Computed values

Compound	Symmetry	Functional	Remark	Result	measured
WMoTe4	P-6m2	r²SCAN+rVV10	-	formation energy -0.19 eV/atom	-
(001)-oriented monoclinic As8O12S10 surface	Cm, no. 8	r²SCAN+rVV10	-	surface energy 0.09 J/m2	-
tetragonal Bi2La2O2Sr	I4/mmm, no. 139	DFT-r2SCAN	-	least plasma energy over polarisations 0.15 eV; ratio of the second-greatest to the greatest of the three principal plasma energies 1; share of sunlight that a flat surface absorbs 46 %; transmittance of daylight through a film 10 nm thick 86 %; plasmonic quality −ε1/ε2 at 633 nm 0.00; reflectance at 633 nm 60 %	-
hexagonal Mg4N12P6Te	P63mc, no. 186	DFT-r2SCAN	-	formation energy -0.78 eV/atom	-
alumotantite (AlO4Ta)	-	DFT-HSE06	-	calculated least direct gap 5.07 eV; calculated band gap with spin-orbit coupling 5.01 eV; density 7.55 g/cm³; energy above competing phases 13 meV/atom	density 7.47 g/cm³ (alumotantite)
orthorhombic Cs3O4V	Pmmn, no. 59	DFT-r2SCAN	-	density 4.59 g/cm³; energy above competing phases 8 meV/atom; cohesive energy 4.61 eV/atom	-
orthorhombic CsFr2H3	Cmcm, no. 63	DFT-r2SCAN	-	formation energy -0.18 eV/atom	-
rhombohedral Mo3Re2Tc3	R32, no. 155	DFT-r2SCAN	-	bulk modulus 316 GPa	-
monoclinic AuS	C2/m, no. 12	DFT-HSE06	-	calculated band gap 0.98 eV	-
chalcopyrite AlLiTe2	-	HSE06+D3	-	calculated least direct gap 2.94 eV; calculated band gap with spin-orbit coupling 2.69 eV; density 4.29 g/cm³; energy above competing phases -49 meV/atom	-
(01-13)-oriented trigonal AlAsGe2Si2 surface	P3m1, no. 156	DFT-r2SCAN	may be polar	surface energy 1.25 J/m2	-
TiO2-OI	Pbca	HSE06+D3	-	volume 9.3 Å³/atom	volume 10.72 Å³/atom (diffraction)